Calculated properties

compound; symmetry; system; functional; remark; top optical phonon [cm-1]; experimental value
monoclinic In₂Ga₂P₃As; No. 8; -; PET-OMat-S (machine-learned potential); without LO-TO splitting; 336; -
hexagonal-diamond Ge; No. 194; biaxially strained by +1.2% in the (0001) plane; Tersoff (force field); without LO-TO splitting; 326; unstrained Ge (4-layer polytype, P63/mmc): highest zone-centre phonon 299 cm⁻¹ (powder, Raman)
Al2TeSe; Fmmm; -; MACE-MPA-0 (machine-learned potential); without LO-TO splitting; 366; -
cubic Mg₂Sn; -; at p = 1 GPa; PBEsol; without LO-TO splitting; 240; Mg2Sn (antifluorite, Fm-3m) at ambient pressure: highest zone-centre phonon 221 cm⁻¹ (ceramic, 300 K, Raman spectroscopy)